{"formula": "Nb₄Cr₄CN₃", "sg": "Amm2, #38", "case": "under +2.25% shear between [100] and [010]", "xc": "SevenNet-0 (machine-learned potential)", "energy relative to the unstrained cell [meV/atom]": 2.364, "shear stress [GPa]": 3.003}
{"formula": "intermetallic Ru₉Pt", "sg": "P6̄m2, #187", "case": "at p = 4.5 GPa", "xc": "r2SCAN", "density of states within about 0.2 eV of the Fermi level [states/eV per atom]": 0.829}
{"formula": "Y₂Re₄GaGeC₂", "sg": "Amm2, #38", "xc": "WC", "remark": "doubtful: it includes the strain energy of another functional's geometry", "energy of formation [eV per atom]": -0.28}
{"formula": "Ga3AlO6", "sg": "R3", "case": "-1.5% biaxial strain in the (0001) plane", "xc": "PBE", "theoretical smallest direct gap [eV]": 3.348, "experiment": "Al0.5Ga1.5O3 (alloy, monoclinic beta, C2/m): band gap = 5.15 eV (film, XPS energy loss onset)"}
{"formula": "InGaAl₂N₄ (indium gallium aluminum nitride)", "sg": "P6̄m2, #187", "case": "at p = 4 GPa", "xc": "LDA", "hole mass (harmonic mean over directions) [m_e]": 0.578}
{"formula": "Te", "sg": "Pm3̄m, #221", "case": "at p = 4 GPa", "xc": "HSE06", "theoretical band gap [eV]": 0.00, "experiment": "Te (P3121) at ambient pressure: band gap = 0.33 eV (0 K)"}
{"formula": "Zr3CN", "sg": "R3c", "case": "+3% biaxial strain in the (0001) plane, other dimensions held", "xc": "PET-OMat-S (machine-learned potential)", "energy relative to the unstrained cell [meV/atom]": 31.93, "mean in-plane stress, positive in tension [GPa]": 10.88}
{"formula": "2H-SnS₂", "sg": "P3̄m1, #164", "case": "-1% biaxial strain parallel to (0001)", "xc": "HSE06@PBE", "theoretical smallest direct gap [eV]": 2.699, "experiment": "unstrained SnS2 (CdI2 type (C6), P-3m1): smallest direct gap = 2.88 eV (direct transition, optical absorption)"}
{"formula": "L12 NbRu₃", "xc": "PBE", "density of states within about 0.2 eV of the Fermi level [states/eV per atom]": 1.146, "mean Fermi velocity [10⁵ m/s]": 4.772, "shear modulus (Hill average) [GPa]": 129.9, "Young's modulus (Hill average) [GPa]": 335.8, "elastic constant C11 [GPa]": 384.9, "elastic constant C12 [GPa]": 212.5}
{"formula": "In₂GaAlN₄ (indium gallium aluminum nitride)", "sg": "P3m1, #156", "case": "+2.4% strain along [0001], no Poisson relaxation", "xc": "PBE", "theoretical smallest direct gap [eV]": 0.368}
{"formula": "Sn₇Si (tin silicide)", "sg": "P3m1, #156", "case": "+0.75% biaxial strain parallel to (0001)", "xc": "r2SCAN", "energy relative to the unstrained cell [meV/atom]": 1.253, "mean in-plane stress, positive in tension [GPa]": 0.778}
{"formula": "In2AlN3", "sg": "Cmc21", "case": "-1.6% biaxial strain in the (100) plane", "xc": "HSE06", "theoretical band gap [eV]": 2.01}
{"formula": "PdMoTe4", "sg": "P-3m1", "xc": "LDA", "remark": "doubtful: it includes the strain energy of another functional's geometry", "energy of formation [eV per atom]": -0.12}
{"formula": "ScBi₂FeO₆ (scandium bismuth iron oxide)", "sg": "R3, #146", "case": "-1% biaxial strain parallel to (0001)", "xc": "PBE+U", "remark": "doubtful", "mean electron mass [electron masses]": 4.24}
{"formula": "Al₃BN₄", "sg": "Cmc2₁, #36", "xc": "PBE+D3(BJ)", "theoretical band gap [eV]": 3.73}
{"formula": "HfZrBi₂Br₂ (hafnium zirconium bismuth bromide)", "case": "free-standing 2D crystal, +0.5% in-plane biaxial strain", "xc": "LDA", "density of states within about 0.2 eV of the Fermi level [states/eV per atom]": 0.511}